{"compound": "YGaO3", "space_group": "P6_3/mmc, No. 194", "system": "external pressure of 3 GPa", "method": "PET-MAD-S 1.6 (machine-learned potential)", "volume [A^3/atom]": 12.2}
{"compound": "NbSSe", "space_group": "P-6m2, No. 187", "method": "PBE+D3(BJ)", "volume [A^3/atom]": 19.9}
{"compound": "ordered ZnSe0.5Te0.5", "space_group": "P-4m2, No. 115", "system": "-1% strain applied along the [110] axis", "method": "Stillinger-Weber (force field)", "volume [A^3/atom]": 25.6}
{"compound": "caesium zirconium chloride", "space_group": "Fm-3m, No. 225", "method": "PET-OMAD-S+D3(BJ) (machine-learned potential)", "volume [A^3/atom]": 28.2, "experiment": "volume = 31.50 Å³/atom (diffraction)"}